When Pd (no spin) is calculated with DFT (r2SCAN), the volume is 15.0 Å³ per atom. Experimentally, Pd (Fm-3m) has a volume of 14.71 Å³/atom (diffraction). When a CuLi2P(0001) slab [P6_3/mmc] is calculated with RPA, on RPBE's structures, the adsorption energy of CO in the RPA is -0.19 eV. When antiperovskite Ca3SbN is calculated with DFT (r2SCAN), the energy of formation is -1.30 eV per atom. When BiScO4 [P2/c] is calculated with r2SCAN+rVV10, the energy of formation is -2.21 eV per atom. We ran DFT (r2SCAN) on Rh2Ni3 [Immm] and found that its mean energy of a set of vacancies is 1.61 eV. We ran DFT (r2SCAN) on Mo2In18NiO36 [P1] and found that its volume is 12.2 Å³ per atom. We ran r2SCAN+rVV10 on NaRb3 [P6_3/mmc] and found that its net moment is 0.00 μB per atom. When a Heusler SnMnNi2(110) slab [Fm-3m] is calculated with DFT (r2SCAN), the adsorption energy of H2O by r2SCAN is -0.56 eV, the adsorption energy of NH3 by r2SCAN is -0.82 eV and the adsorption energy of H2O less that of NH3 by r2SCAN is 0.255 eV. When Al4Ca [I4/mmm] is calculated with DFT (r2SCAN), the volume is 20.9 Å³ per atom. When SnBe8Cd7O16 [I-4] is calculated with r2SCANh, the net moment is 0.00 μB per atom. We ran r2SCAN+rVV10 on Ag24RuP7Te32 [Cm] and found that its volume is 29.1 Å³ per atom. We ran r2SCAN+rVV10 on a TiO5S(001) slab [C2/c] and found that its surface energy is 0.83 J/m². When Hg5AgPd6 [P2/m] is calculated with r2SCAN+rVV10, the volume is 16.9 Å³ per atom. When 2H-MoSe2 is calculated with r2SCAN+rVV10, the energy of formation is -0.76 eV per atom. Experiment gives it a formation enthalpy of -234.4 kJ/mol (298 K, fluorine combustion calorimetry). When Al2GaTi [I4/mmm] is calculated with DFT (r2SCAN), the energy of formation is -0.44 eV per atom. We ran the study of a defect (r2SCAN, along one configuration coordinate) on N_S in Al2CS [I-42d] and found that its width of the defect's emission band at half its height, at 300 K is 0.36 eV and its defect's Huang-Rhys factor is 5.7. When Ti4CaBa3O12 [I4mm] is calculated with G0W0@r2SCAN, the calculated band gap by G0W0 is 3.72 eV. When V2TbK2RbO8 [P-3m1] is calculated with r2SCAN+rVV10, the energy of formation is -2.85 eV per atom. We ran r2SCAN+rVV10 on a Pd2S3(001) slab [Pmmn] and found that its surface energy is 0.13 J/m². We ran r2SCAN+rVV10 on the (0001) surface of LaMg2 [P-62m] and found that its surface energy is 0.92 J/m². When InZnAsSe [Pca2_1] is calculated with DFT (r2SCAN), the net moment is 0.00 μB per atom. We ran hybrid DFT (HSE06) on ZrTeSe [P3m1] and found that its calculated least direct gap is 0.99 eV, its density is 5.38 g/cm³ and its energy above competing phases is 2 meV/atom. When Ca2LiGe2 [C2/m] is calculated with DFT (r2SCAN), the bulk modulus is 43 GPa. When IrAgS2 [P2_1/m] is calculated with derived from a search for surface states (r2SCAN+rVV10) (remark: may differ on a face or cut of like energy), the share of the crystal's semilocal gap that the face keeps is 80 %.